Calculated properties

| formula | symmetry | case | functional | remark | result | experiment |
|---|---|---|---|---|---|---|
| WMoN2 | P3m1 | - | AM05 | - | density of states within about 0.2 eV of the Fermi level 0.643 states/eV per atom; mean Fermi velocity 3.747 10⁵ m/s | - |
| ZrPCl | P3m1, No. 156 | atomically thin sheet, 1L | PBE+D3(BJ) | - | cleavage energy 0.35 J/m² | - |
| MgCo<sub>2</sub> intermetallic | P6<sub>3</sub>/mmc, No. 194 | (10-10) surface, thickness t = 8.2 Å | PBEsol | - | work function 3.81 eV | - |
| Sn<sub>2</sub>Pt<sub>2</sub>SbS<sub>7</sub> | Pm, No. 6 | intermediate defect pair | MACE-MPA-0+D3(BJ) (machine-learned potential) | - | interaction energy of the pair (negative for attraction) 0.079 eV | - |
| SnSi<sub>2</sub>Ge<sub>3</sub> | Imm2, No. 44 | - | PET-OMAD-S (machine-learned potential) | - | bulk modulus 66 GPa | - |
| zincblende SiGe(110) surface | F-43m, No. 216 | film thickness: 15.9 Å, termination: H | LDA | - | ionization energy 4.57 eV | - |
| WSSe | P3m1, No. 156 | - | HSE06@PBE | - | calculated widest gap near the Fermi level 1.282 eV; calculated gap between filled and empty levels 1.282 eV | WSSe (P3m1): optical gap = 1.84 eV (film, 1 layer, photoluminescence band centre) |
| Si<sub>12</sub>CN<sub>15</sub> | Pm, No. 6 | - | PBEsol | - | largest spin moment on one atom 0.343 μB | - |
| Ti<sub>2</sub>Cl<sub>3</sub>Br<sub>3</sub> | Cm, No. 8 | atomically thin sheet, 1L | PBE+D3(BJ) | - | cleavage energy 0.23 J/m² | - |
| ZrGe<sub>2</sub>SiO<sub>8</sub>(100) surface | Cmmm, No. 65 | thickness t = 9.3 Å | HSE06@PBE | - | calculated smallest direct gap 2.734 eV | - |
| AlB2N2P | Imm2 | - | PBE+D3 | - | density of states within about 0.2 eV of the Fermi level 0.181 states/eV per atom | - |
| GeSi<sub>3</sub>C<sub>3</sub>Sn | Cm, No. 8 | - | LDA | - | density of states within about 0.4 eV of the Fermi level 0.120 states/eV per atom | - |
| HfTi<sub>2</sub>N<sub>3</sub> (hafnium titanium nitride) | P-3m1, No. 164 | - | LDA | - | density of states within about 0.4 eV of the Fermi level 0.357 states/eV per atom | - |
| InGa2Sb3 | I-4m2 | (100) surface, 8.7 Å film | PBEsol+D3 | doubtful: it includes the strain energy of another functional's geometry | surface energy 0.67 J/m² | - |
| Lu<sub>2</sub>Pd<sub>2</sub>In intermetallic | P4/mbm, No. 127 | (100) surface, thickness t = 7.5 Å | optB86b-vdW | doubtful | density of states within about 0.2 eV of the Fermi level 0.623 states/eV per atom | - |
| HfZr2N3 | P-3m1 | - | MACE-MPA-0 (machine-learned potential) | - | elastic constant C44 152.1 GPa; Poisson's ratio (Hill average) 0.286; longitudinal speed of sound in a polycrystal 6.824 km/s; transverse speed of sound in a polycrystal 3.738 km/s; elastic Debye temperature 541.2 K | - |
| W<sub>2</sub>MoS<sub>6</sub> (tungsten molybdenum sulfide) | - | neutral S vacancy (next to 3 W) in a sheet, 27-atom supercell, referenced to the pure elements | PET-OMat-S (machine-learned potential) | - | formation energy 2.99 eV | - |
| CuInSTe | R3m | Ni substituting for Cu, 1 in 7 | SevenNet-0 (machine-learned potential) | - | substitution energy -0.02 eV | - |
| Zn2SnSiN4 | Pc | - | PBE+D3(BJ) | - | formation energy -0.44 eV per atom | - |
| ScInN<sub>2</sub> (scandium indium nitride) | Cm, No. 8 | - | PBEsol | - | volume 11.8 Å³ per atom | - |
| VSnS2Se2 | Pm | sheet, 1 layer | PBE+D3(BJ) | doubtful: differences from other cells or methods may come from unequal k-meshes, smearings or other settings | magnetic moment 0.14 μB per atom | - |
| Ge<sub>5</sub>SiN<sub>8</sub> | R-3m, No. 166 | O substitutional on N (next to 4 Ge), substituted fraction x = 1/16 | PBE | - | substitution energy -1.04 eV | - |
| FeCo<sub>2</sub>Pt intermetallic | C2/m, No. 12 | (010) surface, thickness t = 7.7 Å | LDA | - | surface energy 2.79 J/m² | - |
| Ga<sub>3</sub>PAs<sub>2</sub> | Cm, No. 8 | N substitutional on P, substituted fraction x = 1/6 | r2SCAN | - | calculated widest gap near the Fermi level 0.477 eV; calculated gap between filled and empty levels 0.477 eV | - |